BeSiN$_2$ (space group No. 122) / HSE06 / volume 8.6 Å³/atom [observed: BeSiN2 (Pna21): volume 8.36 Å³/atom (diffraction)]
Hg$_2$CdZnS$_4$ (space group No. 121) / HSE06 / theoretical least direct gap 1.40 eV
BaPaTaO$_6$ (space group No. 33), element: O / r2SCAN / energy of a vacancy of O in a face 5.61 eV
CdSiF$_6$ (space group No. 148) / r2SCAN / magnetic moment 0.00 μB/atom